Computed values

TaIrRh in P63/mmc, neutral Ir-on-Ta antisite, 36-atom cell, from the pure elements
functional: hybrid DFT (HSE06)
remark: doubtful: it includes the strain energy of another functional's geometry
formation enthalpy: 3.5 eV

KBiSSe in R3m, neutral S-on-Se antisite, 28-atom cell, from the pure elements
functional: hybrid DFT (HSE06)
formation enthalpy: 0.0 eV

Rh2YB2C in I4/mmm, no. 139
functional: HSEsol
N(E) within ~0.2 eV of E_F: 0.216 states/eV per atom

AgNCO in P2_1/m, no. 11, P substitutional on O, on 1 of 8 sublattice sites
functional: N12
net spin magnetisation per cell: 1 μB
largest local magnetic moment (spin contribution): 0.184 μB

B4CO4, (110)-oriented slab, thickness ≈ 12 Å, indices referred to the ordered cell, Se substituted for the outermost O
functional: hybrid DFT (HSE06)
electron affinity (EA): 3.4 eV

Hf3ZrS2Se6 in Pm, sheet, 1 layer
functional: DFT (LDA)
remark: doubtful
effective mass of electrons: 0.36 m0

VCa6O8 in Fm-3m, no. 225, Cu substitutional on Ca, on 1 of 12 sublattice sites
functional: DFT-PBEsol
net spin magnetisation per cell: 1 μB
largest local magnetic moment (spin contribution): 0.443 μB

Mn4Fe3RuNi4Ga4 in P-43m
functional: DFT (r2SCAN)
V/N: 12 A^3/atom

PdPtTeSe3 in Pc, no. 7
functional: rev-vdW-DF2
remark: doubtful: it includes the strain energy of another functional's geometry
formation enthalpy: -0.1 eV/atom

A15 PdV3 in Pm-3n, no. 223, Co substitutional on vanadium, on 1 of 24 sublattice sites
functional: DFT (r2SCAN)
substitution energy E_sub: 0.5 eV

Fe8RuMo3 in P3m1, no. 156, neutral Mo-site vacancy (next to 12 Fe and 4 Mo), 36-site supercell, all Δμ = 0 relative to the elemental phases
functional: PET-OMat-S (machine-learned potential)
formation enthalpy: 3.2 eV

TaBiBa2O6 in C2/m, no. 12, Cr substitutional on Bi, on 1 of 4 sublattice sites
functional: HISS
computed largest energy gap near the Fermi level: 3.324 eV
computed energy gap between occupied and unoccupied states: 3.324 eV
net spin magnetisation per cell: 3 μB
largest local magnetic moment (spin contribution): 2.626 μB
expt.: TaBiBa2O6 (R-3): band gap 3.2 eV (film, 40 nm, optical absorption)